1. RuMgO3 [#15]: DFT-PBEsol (remark: doubtful: it includes the strain energy of another functional's geometry) ΔH_f -1.58 eV atom⁻¹
2. InTeI [#14], on the lattice of AuTeI: r2SCAN+D3(BJ) electron effective mass m* 0.70 m₀
3. ordered Cd0.5Zn0.5Se0.5S0.5 [#25]: DFT-r2SCAN calculated band gap E_g 1.46 eV [experiment: Cd0.5Zn0.5Se0.5S0.5 (wurtzite, P63mc): band gap 2.43 eV (film, 300 K, optical transmission)]
4. Nb2CN [I4/mmm]: r2SCAN+rVV10 density of electronic states g(E) within roughly 0.4 eV on either side of the Fermi level 0.424 states/eV per atom
5. ordered Zr0.5Ti0.5O2 [#12], +1.5% biaxial strain in the (010) plane, other dimensions held: DFT-r2SCAN softest optical mode frequency at q = 0 (negative if unstable) 108.8 cm-1
6. ordered ZrGe0.25Si1.75 [#5]: DFT (LDA) (remark: doubtful: it includes the strain energy of another functional's geometry) ΔH_f -0.65 eV atom⁻¹
7. GaZnFeCr [#99]: PBE+rVV10L electronic DOS g(E_F) 0.501 states/eV per atom, Fermi velocity averaged over the Fermi surface 2.637 10⁵ m/s, electron spin polarization in an energy window around E_F -32.72 %, largest local magnetic moment (spin contribution) 2.798 Bohr magnetons
8. TiEuSi2O7 [#63]: PBE+U volume 12.9 Å³ per atom
9. MnCuSb [#119], +2% uniaxial strain along [001], other dimensions held: DFT-PBEsol average nearest-neighbour interatomic distance 2.607 Å, minimum first-shell distance around Sb 2.607 Å, distance from Sb to its farthest first-shell neighbor 2.607 Å
10. Sc2Ga2AlN5 [C2/m]: MACE-MPA-0+D3(BJ) (machine-learned potential) bulk modulus B 216 GPa
11. ordered BeHg1.5Zn1.5S4 [#156]: DFT-PBE ΔH_f -0.50 eV atom⁻¹
12. aluminium chloride, sheet, -1% biaxial strain in its plane: DFT-PBEsol E_vac − E_VBM 7.83 eV
13. HfTaNb2N4 [P3m1]: DFT-r2SCAN density of electronic states g(E) within roughly 0.2 eV on either side of the Fermi level 0.249 states/eV per atom
14. NiK2Ge2O6 [#20]: PBE+U ΔH_f -1.96 eV atom⁻¹
15. BAlP2 [#115], +4.5% shear strain between [110] and [001]: DFT-PBEsol (remark: without LO-TO splitting) ω_max(Γ) 671 cm-1
16. Ta3NbN4 [C2], +2.25% shear strain between [010] and [100]: DFT-PBEsol calculated smallest direct gap 0.715 eV
17. rutile manganese dioxide: DFT (LDA) density of electronic states g(E) within roughly 0.2 eV on either side of the Fermi level 0.250 states/eV per atom, largest local magnetic moment (spin contribution) 2.577 Bohr magnetons [experiment: ordered moment 2.34 μB (for Mn)]
18. ordered In0.4Ga0.2Al0.4As [#160], -1% biaxial strain in the (11-20) plane: DFT-PBEsol strain energy 2.069 meV per atom, mean biaxial stress (tension positive) -1.303 GPa
19. NiFeLi2O4 [#119], -0.8% biaxial strain in the (110) plane: DFT-PBEsol volume 8.1 Å³ per atom
20. ordered Ge0.25Si0.75O2 [#10]: DFT (LDA) electron effective mass m* 0.52 m₀
21. ordered PdGe0.5Si0.5 [#26]: DFT-PBEsol density 8.546 g/cc, average nearest-neighbour interatomic distance 2.456 Å, unit-cell edge length a 3.498 Å, b-axis lattice constant 6.165 Å, cell length c 5.651 Å, avg. NN distance at the Pd site (10 neighbors) 2.689 Å
22. TaZrCl6 [#225]: DFT-PBE (remark: doubtful: it includes the strain energy of another functional's geometry) ΔH_f -1.29 eV atom⁻¹
23. Sn5MgO6 [#8]: r2SCAN+rVV10 electron effective mass m* 0.30 m₀
24. tetragonal PbTiO3 [P4mm], +0.8% uniaxial strain along [001]: revPBE volume 14.8 Å³ per atom [experiment: unstrained PbTiO3 (P4mm): volume 12.66 Å³/atom (90 K, diffraction)]